Experiment gives ZnP2O6 (Cc) a = 7.635, b = 7.608, c = 16.335 Å (single crystal, 293 K, single-crystal X-ray diffraction, on the paper's own axes). Experiment gives unstrained ZnP2O6 (amorphous) a density of 2.88 g/cm³ (melt-quenched glass).
Task: estimate the PBEsol result for ZnP2O6 (Cc) (+1% biaxial strain in the (001) plane).
Answer: cell length a 7.757 Å, b lattice parameter 7.741 Å, lattice parameter c 16.36 Å, theoretical density 3.022 g/cm3, mean nearest-neighbor separation 1.564 Å and smallest first-neighbour distance of oxygen 1.490 Å

Q: What does PBEsol give for Sr3HfTiO7 (I4mm, tetragonal) (-2% biaxial strain in the (110) plane)?
A: The calculated energy band gap is 1.8 eV.

Task: estimate the HSE06@PBE result for In3Ga4AlSe8 (P3m1, trigonal).
Answer: calculated direct band gap 1.296 eV

Q: What does PW91 give for Cd7S6Se (R3m, rhombohedral) (-0.5% biaxial strain in the (0001) plane)?
A: The calculated direct band gap is 0.742 eV.

Q: What does r²SCAN+rVV10 give for ZrTiSe4 (R-3m)?
A: The average DOS within approximately ±0.2 eV of the Fermi level is 0.455 states/eV per atom.

Q: What does WC give for Ag2O3 (disilver trioxide) (Pn-3m, cubic)?
A: The average DOS within approximately ±0.2 eV of the Fermi level is 0.706 states/eV per atom.

Q: What does PBEsol give for 3R-copper scandium oxide?
A: The C33 is 393.2 GPa, the C44 is 19.66 GPa, the Voigt-Reuss-Hill Poisson ratio ν_VRH is 0.357, the longitudinal sound velocity v_l (polycrystalline) is 6.745 km/s, the v_t (polycrystal) is 3.183 km/s and the elastic-constant Debye temperature T_D is 459.1 K.

Task: estimate the r²SCAN+D3(BJ)-ATM result for Na3LiNb4O12 (C2, monoclinic) (+1.5% biaxial strain in the (001) plane).
Answer: calculated direct band gap 4.222 eV

Q: What does PBE give for BaPbTiSnO6 (Aem2, orthorhombic) (remark: doubtful)?
A: The electron effective mass is 2.44 m₀.

Q: What does PBE give for GeSc2S2Te2 (Imm2)?
A: The ΔE_f is -1.0 eV per atom.

Q: What does SevenNet-0 (machine-learned potential) give for Co3In2 (P-3m1) (remark: not the ground state)?
A: The G_H is 22.99 GPa, the isotropic Young's modulus in the Voigt–Reuss–Hill (VRH) scheme is 64.61 GPa, the C11 is 172.3 GPa, the C12 is 134.1 GPa, the C13 is 85.37 GPa and the C33 is 119.7 GPa.

Task: estimate the PBE+U result for MnWO3F2 (Cmcm, orthorhombic).
Answer: net magnetic moment μ 0.0 μ_B/atom